First-principles data

InAl2SbAs2 (Imm2, no. 44) by GGA-PBEsol => hole eff. mass (directional harmonic avg.) 0.114 m_e
hexagonal Gd2O3 by PET-OMat-S (machine-learned potential) => V/N 14.5 A^3/atom [observed: Gd2O3 (Ia-3): volume = 15.80 Å³/atom (293 K, diffraction)]
Cu5Zn (P-3m1), -1.2% biaxial strain in the (11-20) plane by GGA-PBEsol => DOS within ~0.2 eV of E_F 0.294 states/eV per atom, strain energy E_s 2.562 meV atom⁻¹, mean in-plane normal stress in the tension-positive convention -2.738 GPa
SnGeSb2Te5 (R3m, no. 160) by r²SCAN+rVV10 => cell parameter a 4.276 Å, c-axis length 54.25 Å, D_calc 6.223 g/cm³, nearest-neighbor distance averaged over all atoms 2.971 Å, smallest first-neighbour distance of tin 2.947 Å, maximum first-shell Sn–neighbour separation r_max 2.947 Å [observed: SnGeSb2Te5 (trigonal, P-3m1): density = 6.46 g/cm³ (X-ray density)]
ordered Sn0.75Ge0.25O2 (C2/m, no. 12) by PBE+rVV10L => m_e* 0.17 m_e
ordered Si0.5Ge0.5 (Ama2, no. 40), +2% uniaxial strain along [010] by MACE-MPA-0 (machine-learned potential) => lowest Γ-point phonon frequency excluding acoustic modes (imaginary reported as negative) 82.78 cm^-1
ZrO2 (P42/nmc, no. 137), +1.2% uniaxial strain along [001] by RPBE => calculated bandgap energy 3.99 eV [observed: unstrained ZrO2 (tetragonal, P42/nmc): band gap = 5.8 eV]
KBe2BO3F2 (R32, no. 155) by r²SCAN => V/N 11.6 A^3/atom [observed: volume = 11.78 Å³/atom (diffraction)]
ordered NaTa0.5Nb0.5O3 (R-3, no. 148) by GGA-PBE (remark: doubtful) => hole eff. mass (directional harmonic avg.) 3.493 m_e
CdI2-type MgI2 by HSE06@PBE => calculated bandgap energy 4.44 eV
NiAs-type CrSb, spins ferromagnetic by GGA-PBEsol => c-axis Drude plasma frequency 4.305 eV, direction-averaged resistivity scaling figure of merit (ρ_0λ) 13.17 10⁻¹⁶ Ω m², basal-plane resistivity scaling figure of merit (ρ_0λ) 13.42 10⁻¹⁶ Ω m², c-axis resistivity scaling figure of merit (ρ_0λ) 12.70 10⁻¹⁶ Ω m²
cubic HfO2 by PW91 => calculated smallest direct gap 3.794 eV [observed: HfO2 (monoclinic, P21/c): smallest direct gap = 5.61 eV (powder, 300 K, diffuse reflectance)]
LuAlS3 (C2/m, no. 12) by GGA-PBE => hole eff. mass (directional harmonic avg.) 0.552 m_e
ordered Sc0.25In0.5Ga0.25N (Cm, no. 8) by GGA-PBE => calculated smallest direct gap 0.888 eV
AgInPBr (I212121, no. 24), at 4 GPa by PET-MAD-S 1.6 (machine-learned potential) => V/N 25.7 A^3/atom
γ-SnF2 (P41212), +1% biaxial strain in the (001) plane by LAK => calculated bandgap energy 3.56 eV
Pb2HfNbO6 (P4/mmm, no. 123), +0.75% biaxial strain in the (100) plane by GGA-PBE => calculated bandgap energy 0.00 eV
BaLi2SnSe4 (I-42m, no. 121) by PW91 (remark: doubtful: it includes the strain energy of another functional's geometry) => formation energy -1.20 eV per atom
ordered Ta0.25Nb0.75O2 (C2/m, no. 12), +2% uniaxial strain along [100] by MACE-MPA-0 (machine-learned potential) => V/N 12.2 A^3/atom
AlB3N4 (Imm2, no. 44), at 3 GPa by optB88-vdW => calculated bandgap energy 3.24 eV
Pb2TiSnO6 (P4mm, no. 99), +3.6% biaxial strain in the (110) plane, other dimensions held by GGA-PBEsol (remark: doubtful) => strain energy E_s 26.57 meV atom⁻¹
face-centered cubic Cu by GGA-PBEsol => V/N 11.2 A^3/atom [observed: volume = 11.83 Å³/atom (diffraction)]
HfGe (F-43m, no. 216) by rev-vdW-DF2 (remark: doubtful: the gap is so narrow that the bands may be crossed or inverted) => calculated bandgap energy 0.13 eV [observed: HfGe (Pnma): band gap = 0 eV (metallic, no gap)]
InSc3O6 (Cm), +1.2% biaxial strain in the (010) plane by GGA-PBE => m_e* 0.60 m_e